DFT results

* PbCd2SeTe2 (#139): DFT (PBEsol) enthalpy of formation -0.35 eV/atom
* C2H8MnN2O4Te2 (#14), pressurized to 8 GPa: r2SCAN+rVV10 conduction-band effective mass 0.62 m_0
* C4N4O4Ge (P21/c): optB88-vdW calculated energy gap 5.04 eV
* Ag2Sb2MnTe6 (#12): DFT-LDA (remark: doubtful: it includes the strain energy of another functional's geometry) enthalpy of formation 0.02 eV/atom
* MgCuZn2Se4 (#121), under uniaxial strain of -1% in the [100] direction: r2SCAN meta-GGA E_strained − E_unstrained 0.184 meV/atom, uniaxial stress (tension positive) -0.159 GPa
* CaSbO3 (R-3): DFT (PBEsol) static relative permittivity 31.6
* Ru5Co2Ni (#166): MACE-MPA-0 (machine-learned potential) enthalpy of formation 0.34 eV/atom
* As4N6O (Pnnm): DFT (PBEsol) (remark: without LO-TO splitting) maximum zone-center phonon frequency (no LO-TO splitting) 1030 cm⁻¹
* InAlS2 (#122): OFR2 calculated Eg (direct) 1.922 eV
* MnZn (P4/mmm), spins parallel: DFT-LDA net magnetic moment μ 1.36 Bohr magnetons per atom
* La2Rh4Si4ON (#123): DFT (PBEsol) enthalpy of formation -1.37 eV/atom
* Ni2AgAl4 (#160): r2SCAN+rVV10 density of states within about 0.2 eV of the Fermi energy 0.407 states/eV per atom
* PbHfO3 (Ima2): PBE0 calculated Eg (direct) 4.098 eV; vs observed: PbHfO3 (perovskite, Pbam): band gap 3.4 eV (optical measurement)
* TaW2Mo5 (#131): TPSS enthalpy of formation -0.07 eV/atom
* Rb2GeBr2I2 (#139): PET-OMat-S (machine-learned potential) bulk modulus 13 GPa
* RuAl3 (#194): PBEsol+DMFT largest screened d-shell local moment in the paramagnetic phase 0.061 μ_B, maximum short-time (τ = 0) d-shell moment 1.357 μ_B, effective mass enhancement 1.053
* Mg2SnCdSe4 (#12): r2SCAN meta-GGA directionally averaged hole effective mass (harmonic mean) 0.472 m_0
* MnCoNi6 (#25): TPSS net magnetic moment μ 1.08 Bohr magnetons per atom
* LiH4PCO3 (#14): r2SCAN+D3(BJ)-ATM conduction-band effective mass 0.61 m_0
* C8H26Al2N4 (P-1), at 1.5 GPa: r2SCAN+D3(BJ) (remark: doubtful: the cell isn't fully relaxed) conduction-band effective mass 1.05 m_0
* Nb5Sn3C (P63/mcm): SevenNet-0 (machine-learned potential) lowest optical-branch frequency at the BZ center (negative for an imaginary mode) 54.96 cm⁻¹
* Mg4Zn4S7Se (#156), (10-10)-plane biaxial strain: -1.5%: MACE-MPA-0 (machine-learned potential) E_strained − E_unstrained 3.145 meV/atom, average in-plane stress (tensile positive) -1.523 GPa
* Zr4Ni5Ag3Sn4 (P-43m): vdW-DF2 V/N 18.8 Å3/atom
* Au2CuIn2 (C2/m): PET-OMat-S (machine-learned potential) (remark: doubtful: it relaxed to a cell whose proportions differ from the given one's by over 8%) V/N 19.5 Å3/atom